Simulation summary

Formula, Symmetry, System, Theory, Remark, Result, lab value
As2 In5 Sb3 (100), "C2/m, #12", d_slab = 11.9 Å, r²SCAN, -, computed band-gap energy 0.00 eV, "bulk InAs0.4Sb0.6 (alloy, F-43m): optical gap = 0.1 eV (298 K, approximate composition of gap minimum; may be raised by Moss-Burstein shift, optical absorption)"
Hf2 O8 Ti1 W1 (100), "Imm2, #44", d_slab = 10.0 Å, HSE06, -, magnetization M 0.17 μ_B/atom, -
BaPtGa3, I4mm, "(100) surface, 6.7 Å film", HSE06, -, workfunction 3.49 eV, -
O4 Sn2 Ti1, "P42/mbc, #135", "titanium-site germanium, 1 out of 4", DD-RSH-CAM, -, computed width of the largest electronic gap close to E_F 2.382 eV; computed gap between the highest occupied and lowest unoccupied levels 2.382 eV, "O4 Sn2 Ti1 (P42/mbc): optical gap = 1.5 eV (roughly, the onset of the photovoltage, at an unstated temperature, by surface photovoltage spectroscopy, on a powder)"
Co3 Ni1 (100), "Pmmn, #59", d_slab = 6.0 Å, HSE06, "doubtful: the cells may be in different spin or electronic states, so their differences needn't come from the stated change", magnetization M 1.66 μ_B/atom, -
Al12 Cr1, -, "film, in (001) orientation,, around 8 Å in thickness", HSEsol, -, spin polarisation near the Fermi level 30.13 %; maximum local spin moment 2.894 μB, -
EuMg2Sb2, P-3m1, "As substituting for Sb, 16.7% As", HSE06, -, DOS within ~0.4 eV of E_F 0.003 states/eV per atom; total spin moment m_s of the cell 21 μB; maximum local spin moment 6.990 μB, -
Hf1 Ni2 Si2, "I4/mmm, #139", "silicon-site palladium, x_Pd = 10%", r²SCAN, -, DOS within ~0.4 eV of E_F 0.584 states/eV per atom, -
Co1 Cr1 V2, "P4/mmm, #123", "neutral missing chromium atom, simulation box of 32 atoms", PBEsol, -, DOS within ~0.4 eV of E_F 1.046 states/eV per atom; spin polarisation near the Fermi level 14.42 %; total spin moment m_s of the cell 6.156 μB; maximum local spin moment 0.841 μB, -
C2 Cu1 Ga1 Nb4 (11-20), "P-6m2, #187", d_slab = 7.8 Å, PBEsol, -, workfunction 3.73 eV, -
La4 N4 S3 Te1 Ti2, "Amm2, #38", -, r²SCAN, -, average volume per atom 19.0 A^3/atom, -
Al5 V4, "I4/mmm, #139", -, PET-OMat-S (machine-learned potential), -, average volume per atom 14.5 A^3/atom, -
Ca1 I6 Mn2, "C2/m, #12", -, LDA, -, total spin moment m_s of the cell 30 μB; maximum local spin moment 4.455 μB, -
Co1 Nb2 Si2, "C2/m, #12", "cobalt-site iron, 1 out of 6", PET-OMat-S (machine-learned potential), -, substitution energy 0.26 eV, -
In2SSe2, -, sheet, HSE06, -, computed width of the largest electronic gap close to E_F 2.450 eV; computed gap between the highest occupied and lowest unoccupied levels 2.450 eV, -
Ni1 Pd3 Se6, "R3, #146", "neutral missing palladium atom (site 3 of 3), simulation box of 30 atoms", r²SCAN, -, DOS within ~0.4 eV of E_F 0.529 states/eV per atom, -